Computed values

GaB2N2P (P3m1) was studied in DFT-PBEsol, where its lowest zone-center optical phonon frequency (negative if imaginary) equals 165.6 1/cm.

alpha-MgCl2 (R-3m) was studied in PBE+D3(BJ), where its cell volume per atom equals 22.1 Å3/atom. When it is measured, the volume is 21.88 Å³/atom (diffraction).

CoFe4NiPt2 (Cm) (biaxially strained by -1.5% in the (001) plane) was studied in DFT-PBEsol, where its maximum first-shell Co–neighbour separation r_max equals 2.620 Å and its strain component in the direction normal to (001) equals 1.801 %.

Within DFT (LDA), S8Sn3V (Pmm2) is found to have a computed bandgap of 0.00 eV.

Within PW91, Cd4SeTe3 (Cm) (biaxially strained by -2.4% in the (100) plane) is found to have a cell volume per atom of 33.6 Å3/atom.

VPt2S6 (C2/m) (on the lattice of VPt2Se6) was studied in DFT (LDA), where its magnetic moment per atom equals 0.13 μB/atom.

H2ZrTeO6 (R-3) (at 4 GPa) was studied in DFT-PBE, where its m_e* equals 1.09 m_0.

Within DFT-PBE, Cd2MgO6Zn3 (C222) (biaxially strained by +1% in the (010) plane) is found to have a lattice parameter a of 4.848 Å, a cell length b of 14.12 Å, a c lattice constant of 4.843 Å, a density of 5.422 g/cc, an average nearest-neighbor distance ⟨d_NN⟩ of 2.044 Å and a shortest center-to-vertex distance in the Zn coordination polyhedron of 2.017 Å.

Within DFT (LDA), hcp hafnium metal (remark: doubtful) is found to have an average nearest-neighbor distance ⟨d_NN⟩ of 3.063 Å and an average Hf-site bond length (12 nearest neighbors) of 3.092 Å.

Within DFT-PBEsol, AlGaN4Sc2 (Pmmm) (P = 5 GPa) is found to have a cell volume per atom of 10.0 Å3/atom.

FeO6RuSr2 (P4/mmm) (+1.5% [110] uniaxial strain) was studied in DFT-PBEsol, where its cell volume per atom equals 11.6 Å3/atom.

An ultrathin sheet of nickel monoxide (uniaxially strained in-plane by +2.4%, normal to a shortest lattice vector) was studied in PBE+U (remark: doubtful), where its ionisation energy equals 3.60 eV.

wurtzite-derived zinc silicon nitride (+3% [010] uniaxial strain) was studied in DFT-PBE, where its maximum first-shell Si–neighbour separation r_max equals 1.773 Å and its average Poisson strain equals -0.745 %.

Within DFT-PBEsol, SnZr3 (Fm-3m) (+3% [111] uniaxial strain) is found to have a lattice parameter a of 7.024 Å, a density of 7.528 g/cc, an average nearest-neighbor distance ⟨d_NN⟩ of 3.011 Å, a shortest center-to-vertex distance in the Sn coordination polyhedron of 3.025 Å, a maximum first-shell Sn–neighbour separation r_max of 3.090 Å and an average Poisson strain of -0.819 %.

Within DFT-PBEsol, carborundum (R-3m) is found to have a computed bandgap of 0.25 eV. When SiC (3C) is measured, the band gap is 2.3 eV (indirect; same value listed for 0 K and room temperature).

Within DFT-PBEsol, MnPt2Se3 (P-3m1) is found to have a mean density of states in a window of roughly ±0.4 eV centred on E_F of 0.319 states/eV per atom, a spin polarization near E_F of -39.10 % and a maximum spin magnetic moment on a single atom of 4.093 μ_B.

Co2CuGe2 (Pmma) (biaxially strained by -1.6% in the (100) plane) was studied in DFT-PBE, where its maximum first-shell Ge–neighbour separation r_max equals 2.628 Å and its strain component in the direction normal to (100) equals 1.237 %.

Al2SSe (P-6m2) was studied in PBE+D3(BJ), where its cell volume per atom equals 22.9 Å3/atom.

CuAu-type NiPt (ferromagnetic order) was studied in DFT-PBEsol, where its computed bandgap equals 0.00 eV. Measurements on Pt0.5Ni0.5 (alloy, disordered fcc, Fm-3m) find a band gap of 0 eV (a metal, no gap).

Within DFT (LDA), an ultrathin sheet of indium(II) telluride (lattice parameters set to InSe values) is found to have a CBM depth below vacuum of 4.13 eV.

MgS2SeZn2 (P3m1) (biaxially strained by -3% in the (0001) plane) was studied in revPBE, where its cell volume per atom equals 21.9 Å3/atom.

AgCuInSn (Pm) (P = 6 GPa) was studied in WC, where its mean density of states in a window of roughly ±0.2 eV centred on E_F equals 0.329 states/eV per atom.

MoSe4W (C2/m) was studied in HSE06@PBE, where its computed smallest direct gap equals 1.660 eV. When MoSe4W (alloy, P63/mmc) is measured, the smallest direct gap is 1.56 eV (optical absorption at room temperature).

In4AlSb5 (I-4) was studied in SevenNet-0 (machine-learned potential), where its lowest zone-center optical phonon frequency (negative if imaginary) equals 47.63 1/cm.

Within DFT-PBE, K2O8ScTa2 (P4/mmm) is found to have a cell volume per atom of 16.2 Å3/atom.

Within DFT (LDA), Br3ISr2 (P-6m2) (biaxially strained by +2.25% in the (10-10) plane) is found to have a m_e* of 0.40 m_0.

Within DFT-r2SCAN, Cs2GeI6Sn (P4/m) (remark: doubtful: it includes the strain energy of another functional's geometry) is found to have a ΔH_f of -1.12 eV/atom.

CuNiMn4O8 (F-43m) was studied in DFT-PBEsol, where its ΔH_f equals -1.49 eV/atom.

Within MACE-MPA-0 (machine-learned potential), Fe4MnTa (P-6m2) is found to have an elastic constant C44 of 74.48 GPa.

HfN7Nb4Ta2 (Cm) (+1% biaxial strain in (001), no Poisson relaxation) was studied in DFT-PBE, where its average nearest-neighbor distance ⟨d_NN⟩ equals 2.197 Å, its shortest center-to-vertex distance in the Ta coordination polyhedron equals 2.118 Å and its maximum first-shell Ta–neighbour separation r_max equals 2.256 Å.

Within PBE+D3(BJ), S2Se2VW (P-6m2) is found to have a magnetic moment per atom of 0.14 μB/atom.

Li2AsBiO6 (R3) was studied in MACE-MPA-0 (machine-learned potential), where its lowest zone-center optical phonon frequency (negative if imaginary) equals 104.5 1/cm.